Simulation summary

Crystal & Space group & System & Theory & Remark & Result & measured \\
\hline
MnPd3O8 & P2/m & - & hybrid DFT (HSE06) & - & calculated band gap 1.3 eV & - \\
PbBi4Te7 & P-3m1 & - & r²SCAN+rVV10 & - & formation energy per atom -0.3 eV atom⁻¹ & formation enthalpy -253 kJ/mol (298 K) \\
Ra4Ta4O11 & P4/mmm & (112) face & DFT (r2SCAN) & - & surface energy per unit area 1.2 J/m^2 & - \\
V6AlGe & Pm-3 & - & DFT (r2SCAN) & the magnetic order is undecided & net magnetization 0.3 μB per atom & - \\
TiMnFe4 & P3m1 & - & DFT (r2SCAN) & - & V/N 13 Å^3/atom & - \\
LiTiO2 & I4_1/amd & bands: pbesol & PBEsol+Gutzwiller & - & Gutzwiller mass enhancement m*/m 1.11; T-linear electronic heat capacity coefficient per formula unit within the Gutzwiller approximation (GA) 3.1 mJ/(mol K²); single-component local moment m_rms of the most magnetic site within the Gutzwiller approximation (GA) 1.328 Bohr magnetons & - \\
cadmium diphosphide & Pna2_1 & - & r²SCAN+rVV10 & - & net magnetization 0.0 μB per atom & - \\
niobium diarsenide & C2/m & - & DFT (r2SCAN) & - & calculated density 7.38 g/cm3; decomposition energy (negative if stable) -79 meV atom⁻¹; cohesion energy 4.65 eV atom⁻¹; DOS at E_F 0.07 per eV per atom & density 7.41 g/cm³ (monoclinic) \\
silver hexafluorophosphate & Fm-3m & - & r²SCAN+rVV10 & - & net magnetization 0.0 μB per atom & - \\
half-Heusler PrPtBi & - & (100) face & DFT (r2SCAN) & - & surface energy per unit area 1.0 J/m^2 & - \\
SrCa(O2)2 & C2 & - & AFQMC on the volume (with the RPA's size correction) & - & AFQMC bulk modulus 74.9 GPa; V_AFQMC 13.99 Å^3/atom; ΔV/V (AFQMC − DFT) 1.0 % & - \\
LiMo2O4 & Imma & - & r²SCAN+U+rVV10 & - & formation energy per atom -2.0 eV atom⁻¹ & - \\
VMn2PdP2 & Pmc2_1 & - & DFT (r2SCAN) & - & V/N 14 Å^3/atom & - \\
Ba4Nb2O9 & P321 & - & G0W0 from r²SCAN (with r²SCAN's spin-orbit coupling added) & - & calculated minimum direct band gap (G0W0+SOC) 5.82 eV; calculated difference between the direct and fundamental band gaps (G0W0+SOC) 0.06 eV & - \\
ZnAlSbTe & R3m & - & hybrid DFT (HSE06) & - & calculated band gap 2.0 eV & - \\
Al2SeS2 & I4_1md & - & r²SCAN+rVV10 & - & net magnetization 0.0 μB per atom & - \\
La2PbTe & R-3m & - & r²SCAN+rVV10 & - & calculated density 7.20 g/cm3; decomposition energy (negative if stable) 13 meV atom⁻¹; cohesion energy 4.88 eV atom⁻¹; DOS at E_F 0.17 per eV per atom & - \\
PtSe & P4_2/mmc & - & hybrid DFT (HSE06) & - & calculated smallest direct gap 1.32 eV; calculated density 10.53 g/cm3; decomposition energy (negative if stable) -58 meV atom⁻¹ & - \\
Ba2CdTe3 & Pnma & - & hybrid DFT (HSE06) & - & calculated smallest direct gap 2.20 eV & - \\
Tl3PmSe3 & P2_1/m & - & hybrid DFT (HSE06) & 4f levels left out & calculated band gap 1.4 eV & - \\
Mg2Mn3O8 & P6_3mc & (0001) face & r²SCAN+U & may be polar & surface energy per unit area 1.1 J/m^2 & - \\
Mn6AlGe & C2/m & - & DFT (r2SCAN) & - & net magnetization 0.0 μB per atom & - \\
HP-bismuth trioxide & P31c & - & r²SCAN+rVV10 & - & compression modulus 52 GPa & bulk modulus 32.8 GPa (equation of state from high-pressure diffraction) \\
DyNiZn & P-62m & - & DFT (r2SCAN) & - & compression modulus 97 GPa & - \\
HgCd4S5 & R3m & - & hybrid DFT (HSE06) & - & calculated band gap 1.5 eV & - \\
Mg3NiO4 & Pm-3m & - & r²SCAN+U+rVV10 & - & highest magnetic moment on any atom 1.64 Bohr magnetons; μ_0M 0.00 T; energy of the lowest non-ferromagnetic order relative to the ferromagnetic state -141 meV per magnetic atom & - \\
Zr2IrAl3 & R-3m & (21-31) face & DFT (r2SCAN) & - & E_vac − E_F 3.8 eV & - \\
defect chalcopyrite ZnGa2Te4 & I-4 & - & r²SCAN's bands and phonons, by Fröhlich's formula & - & Fröhlich coupling constant α of the more strongly coupled carrier (r2SCAN phonons) 0.4 & - \\
Th3AsN3 & R-3 & - & hybrid DFT (HSE06) & - & calculated band gap 1.0 eV & - \\
AgZn2AlSe4 & I-42m & - & hybrid DFT (HSE06) & - & calculated smallest direct gap 2.21 eV & - \\
tin(IV) sulfide & R-3m & - & hybrid DFT (HSE06) & - & calculated band gap 2.3 eV & SnS2 (berndtite, P-3m1): band gap 2.1 eV \\
β-lead difluoride & - & - & DFT (r2SCAN) & - & formation energy per atom -2.6 eV atom⁻¹ & formation enthalpy -161.6 kcal/mol (β, 298 K) \\